Simulation summary

## Cd3Tl [R-3m]
PBE results
bulk modulus: 31 GPa

## beta-CrPO₄, (001) plane strained biaxially by -1.5%
PBE0 results
remark: not the ground state
largest spin moment on one atom: 2.891 μB
lab value: CrPO4 (Cmcm): ordered moment 2.55 μB (for Cr, give or take 0.1, at 5 K, by neutron diffraction, on a powder)

## hexagonal ordered In₀.₅Ga₀.₅S [P-6m2, no. 187], uniaxial ε_[0001] = +3%, ε_⊥ = 0
PBE+D3(BJ) results
remark: doubtful
mean electronic relative permittivity: 6.453
long-wavelength refractive index (mean over directions): 2.540

## orthorhombic chromium titanium zirconium nitride (CrTiZrN₃) [Imm2, no. 44], (001) plane strained biaxially by -0.5%
PBE results
lattice constant a: 3.059 Å
lattice constant b: 4.374 Å
lattice constant c: 9.191 Å
density: 6.295 g/cm³
mean distance to the nearest neighbour: 2.107 Å
shortest distance from Cr to its first shell of neighbours: 2.068 Å

## monoclinic CoNi₃Ge₂Si₂ [Pm, no. 6], [001]–[010] shear strain: +2.25%
PBEsol results
mean distance to the nearest neighbour: 2.281 Å
shortest distance from Co to its first shell of neighbours: 2.242 Å
longest distance from Co to its first shell of neighbours: 2.768 Å

## trigonal WMoS₃Se [P3m1, no. 156]
PBE+D3(BJ) results
lowest optical phonon at the zone centre (negative if imaginary): 33.19 cm⁻¹

## orthorhombic SnSi₃C₂Ge₂ [Pmm2, no. 25]
PET-MAD-S 1.6 (machine-learned potential) results
remark: doubtful: it relaxed to a cell whose proportions differ from the given one's by over 8%
energy of formation: 0.39 eV per atom

## Zr5AsPTe4 [R3m]
PBE+D3(BJ) results
volume: 23.0 Å³ per atom

## trigonal In₃P₂As [P3m1, no. 156]
r2SCAN results
lowest optical phonon at the zone centre (negative if imaginary): 44.71 cm⁻¹

## monoclinic HfSi₅N₈ [Pm, no. 6]
PET-OMat-S (machine-learned potential) results
remark: without LO-TO splitting
top optical phonon: 1079 cm⁻¹

## monoclinic hafnium zirconium titanium nitride (Hf₃ZrTi₂N₆) [Pm, no. 6], (001) plane strained biaxially by -1.5%
PBE results
lattice constant a: 5.390 Å
lattice constant b: 3.110 Å
lattice constant c: 7.824 Å
density: 10.21 g/cm³
mean distance to the nearest neighbour: 2.188 Å
shortest distance from Ti to its first shell of neighbours: 2.164 Å

## Sr2ZrTiO6 [Pmm2], at 8 GPa
HSE06 results
theoretical smallest direct gap: 4.179 eV